Simulation summary

BaAu2GaGe (I-4m2), -0.75% biaxial strain in the (110) plane by DFT-HSE06 -> atomic volume 23.2 Å^3/atom
orthorhombic Ca$_{3}$NbN$_{3}$ (Cmcm, no. 63) by PET-OMat-S (machine-learned potential) (remark: without LO-TO splitting) -> highest-frequency Γ mode without LO–TO splitting 747 cm^-1
orthorhombic TiAg$_{2}$ (Cmcm, no. 63), lattice fixed to that of TiCu$_{2}$ by OFR2 -> density of states within about 0.2 eV of the Fermi energy 0.475 states/eV per atom
rhombohedral chromium hexafluoride (R-3, no. 148), at 1 GPa by rVV10 -> lowest zone-centre optic mode frequency (negative when imaginary) 105.0 cm^-1
monoclinic Li$_{2}$Zn$_{2}$AsP (Cm, no. 8), under uniaxial strain of +1.2% in the [100] direction by DFT-PBEsol -> energy relative to the unstrained structure 0.737 meV/atom, uniaxial stress (+ tensile, − compressive) 1.267 GPa
wurtzite InAs (P63mc), +1.6% uniaxial strain along [0001] by DFT-r2SCAN -> average strain perpendicular to the loading direction -0.322 %
tetragonal niobium arsenide (I4$_{1}$md, no. 109), (100) in-plane biaxial strain of -2.4% by DFT-PBEsol -> atomic volume 16.7 Å^3/atom [observed: unstrained NbAs (I41md): volume 17.39 Å³/atom (diffraction)]
n = 2 Ruddlesden–Popper Sr$_{3}$Ti$_{2}$O$_{7}$, (001) in-plane biaxial strain of -1.6% by DFT-r2SCAN -> static dielectric constant κ 58.3 [observed: unstrained Sr3Ti2O7 (I4/mmm): static permittivity 58 (ceramic, microwave frequency)]